Calculated properties

We ran BLYP on EuIr2Si2 (I4/mmm) and found that its energy of formation is -0.89 eV per atom.
When paratellurite (tellurium(IV) oxide) is calculated with HSE06+D3, the energy of formation is -1.00 eV per atom. Experiment gives it a formation enthalpy of -77.58 kcal/mol (291 K).
We ran r2SCAN+rVV10 on B2 ScCu (Pm-3m) and found that its energy of formation is -0.26 eV per atom.
When Y-211 (BaY2CuO5) (Pnma) is calculated with r2SCAN+rVV10, the energy of formation is -3.06 eV per atom. Experimentally, BaY2CuO5 (Pnma) has a formation enthalpy of -2660 kJ/mol (orthorhombic Pnma, 298 K, dissolution calorimetry).
We ran r2SCAN0 on Ni2TaAl (Fm-3m) and found that its energy of formation is -0.43 eV per atom.
We ran vdW-DF2 on Cu3Au-type Pd3Sn and found that its energy of formation is -0.35 eV per atom.
We ran HSE06 on CaSiN2 (Pbca) and found that its energy of formation is -1.29 eV per atom.
When Bi2I4O13 (P2_12_12_1) is calculated with LAK, the energy of formation is -0.69 eV per atom.
When Ba2BiInSe5 (Cmc2_1) is calculated with AM05, the energy of formation is -1.22 eV per atom.
We ran PBEsol on BaHo2ZnO5 (Pnma) and found that its energy of formation is -3.00 eV per atom.
We ran rVV10 on K2ReH9 (P-62m) and found that its energy of formation is -0.28 eV per atom.
When sylvanite AgAuTe4 is calculated with OFR2, the energy of formation is -0.08 eV per atom.
We ran PBE0 on Nb3Ir (Pm-3n) and found that its energy of formation is -0.59 eV per atom.
We ran PBE on K3Mo10O30 (C2/m) and found that its energy of formation is -2.02 eV per atom.
When CaPtO3 (Cmcm) is calculated with RPBE, the energy of formation is -1.40 eV per atom.
When tellurium(IV) chloride (TeCl4) (C2/c) is calculated with BEEF-vdW, the energy of formation is -0.76 eV per atom. In the lab, it shows a formation enthalpy of -77.4 kcal/mol (298 K).
When SrHI3O9 (P2_1/c) is calculated with PBE, the energy of formation is -0.84 eV per atom.
When Ba3Tb2P4S16 (Pbcn) is calculated with vdW-DF2, the energy of formation is -1.27 eV per atom.
We ran MS2 on pretulite (scandium(III) phosphate) and found that its energy of formation is -3.02 eV per atom.
When Sb2O3 (Fd-3m) is calculated with PBE, the energy of formation is -1.27 eV per atom. In experiments on it, the formation enthalpy is -171 kcal/mol (A (low-temperature solid), 298 K).
When dolerophanite (copper(II) oxysulfate) is calculated with LAK, the energy of formation is -1.21 eV per atom. Experiment gives it a formation enthalpy of -223.8 kcal/mol (single crystal, 298 K).
We ran rev-vdW-DF2 on AlB2-type LuB2 (P6/mmm) and found that its energy of formation is -0.73 eV per atom.
When trinickel boride (Ni3B) (Pnma) is calculated with r2SCAN+rVV10, the energy of formation is -0.25 eV per atom. Measurements on Ni3B (Pnma) find a formation enthalpy of -88.9 kJ/mol, or -0.23 eV/atom (orthorhombic, 298 K).
When corundum (aluminum(III) oxide) is calculated with r2SCAN+D4, the energy of formation is -3.36 eV per atom. In experiments on Al2O3 (R-3c), the formation enthalpy is -1669.8 kJ/mol, or -3.4613 eV/atom (α, 298 K).
We ran r2SCAN on Pb2MnO4 (P-42_1c) and found that its energy of formation is -1.62 eV per atom.
When monoclinic NaSbS2 (C2/c) is calculated with optB86b-vdW, the energy of formation is -0.75 eV per atom.
We ran r2SCAN on A15 V3Ir and found that its energy of formation is -0.56 eV per atom.
When TlInP2Se6 (P-1) is calculated with HSE06, corrected for spin-orbit coupling (remark: it relaxed far from the starting structure), the energy of formation is -0.34 eV per atom.
We ran HSE06, corrected for spin-orbit coupling on AlVTe2O8 (P2_1/c) and found that its energy of formation is -1.82 eV per atom.
When SiP2O7 (Pa-3) is calculated with optB86b-vdW, the energy of formation is -2.35 eV per atom.
We ran optB88-vdW on ferrous chromite (FeCr2O4) (Fd-3m) and found that its energy of formation is -1.95 eV per atom. When FeCr2O4 (Fd-3m) is measured, the formation enthalpy is -1444.7 kJ/mol, or -2.139 eV/atom (chromite, 298 K).
When Cd4As2Br3 (Pa-3) is calculated with revPBE, the energy of formation is -0.52 eV per atom.